DFT results

crystal, space group, case, method, result, experiment
rhombohedral indium monoselenide, -, -, GW (G0W0@r2SCAN), theoretical energy gap 1.4 eV, "band gap 1.35 eV (layered bulk crystal, polytype not specified, optical transmission)"
tungsten trioxide, P2_12_12_1, "Ta_{W} defect, 1/8 substitution", EV93, theoretical widest DOS gap near the Fermi level EF 1.692 eV; theoretical highest occupied to lowest unoccupied eigenvalue gap 0.000 eV, "undoped WO3 (phase not stated): band gap 2.8 eV (indirect, approximate)"
K2NaCrF6, Fm-3m, "(110) surface, 5.8 Å film", hybrid DFT (HSE06), magnetization M 0.3 μ_B/atom, -
LaZrN2, R-3m, "Pb_{Zr} defect, 1/7 substitution", DFT (r2SCAN), density of states N(E) averaged over approximately EF ± 0.4 eV 0.261 states/eV per atom, -